DFT results

r2SCAN+rVV10 gives Al<sub>2</sub>CuInO<sub>5</sub> (P3m1) an atomic volume of 10 Å³ per atom.

rev-vdW-DF2 gives GaSb<sub>2</sub>Se (R3m) an atomic volume of 27 Å³ per atom.

LDA predicts that 2H-germanium carbide (-2.25% (0001) biaxial strain) has an atomic volume of 11 Å³ per atom.

r2SCAN+rVV10 gives HfPt2Se5Te (P3m1) (+0.75% biaxial strain in the (0001) plane) an atomic volume of 23 Å³ per atom.

In the lab, PtS2 (P-3m1) at ambient pressure shows a volume of 18.26 Å³/atom (diffraction). HSE06+D3 gives platinum disulfide (PtS<sub>2</sub>) (R-3m) (under an applied pressure of 2 GPa) an atomic volume of 21 Å³ per atom.

r2SCAN predicts that TaNbCo<sub>3</sub>Ni<sub>3</sub> (Amm2) has an atomic volume of 12 Å³ per atom.

MACE-MPA-0 (machine-learned potential) gives La2BiO2 (I4/mmm) an atomic volume of 24 Å³ per atom.

PET-MAD-S 1.6 (machine-learned potential) gives In<sub>3</sub>Ga<sub>4</sub>P<sub>3</sub>Sb<sub>4</sub> (R3m) an atomic volume of 28 Å³ per atom.